Computed values

* iron nickel silicide FeNiSi4 (space group R-3m): PET-OMat-S (machine-learned potential) (remark: without LO-TO splitting) ω_max(Γ) 351 cm⁻¹
* orthorhombic tridymite (silicon dioxide) (space group C2221): non-SCC DFTB (tight binding) (remark: without LO-TO splitting) ω_max(Γ) 1241 cm⁻¹; vs experiment: SiO2 (rutile (stishovite), P42/mnm): highest zone-centre phonon 967 cm⁻¹ (Raman scattering)